Simulation summary

With r²SCAN, we obtain for cubic TlPd4Sb12 in #204 an enthalpy of formation of -0.23 eV atom⁻¹.

Calculations on orthorhombic WB2 in #59 with r²SCAN yield an enthalpy of formation of -0.35 eV atom⁻¹.

With r²SCAN, we obtain for hexagonal RhHfAs in #186 an enthalpy of formation of -0.99 eV atom⁻¹.

With HSE06, we obtain for double perovskite TaScBa2O6 an enthalpy of formation of -3.32 eV atom⁻¹.

Calculations on Ra6AgS5 in Cmcm with r²SCAN+rVV10 yield an enthalpy of formation of -1.92 eV atom⁻¹.

Calculations on rhombohedral TaTbC2 in #166 with r²SCAN yield an enthalpy of formation of -0.62 eV atom⁻¹.

With r²SCAN+rVV10, we obtain for monoclinic Al2Te5 in #12 an enthalpy of formation of -0.38 eV atom⁻¹.

With PBEsol, we obtain for Na4Cu6ZnP16 in I-43m an enthalpy of formation of -0.16 eV atom⁻¹.

With r²SCAN+rVV10, we obtain for CsRu2Sb2 in I4/mmm an enthalpy of formation of -0.20 eV atom⁻¹.

Calculations on tetragonal CuIr in #129 with r²SCAN yield an enthalpy of formation of 0.02 eV atom⁻¹.

Calculations on tetragonal ZnBaGeO in #129 with r²SCAN+rVV10 yield an enthalpy of formation of -1.33 eV atom⁻¹.

With r²SCAN, we obtain for cubic Zn8Pd24RhLu6Ba6 in #221 an enthalpy of formation of -0.72 eV atom⁻¹.

Calculations on ZnAlCrO4 in P4122 with r²SCAN yield an enthalpy of formation of -2.59 eV atom⁻¹.

Calculations on RuIr in P4/nmm with r²SCAN yield an enthalpy of formation of 0.00 eV atom⁻¹.

Calculations on orthorhombic Pr2SeS2 in #62 with HSE06+D3 yield an enthalpy of formation of -2.35 eV atom⁻¹.

Calculations on tetragonal WO3 in #113 with r²SCAN yield an enthalpy of formation of -2.28 eV atom⁻¹. In experiments on WO3 (P21/c), the formation enthalpy is -842.9 kJ/mol.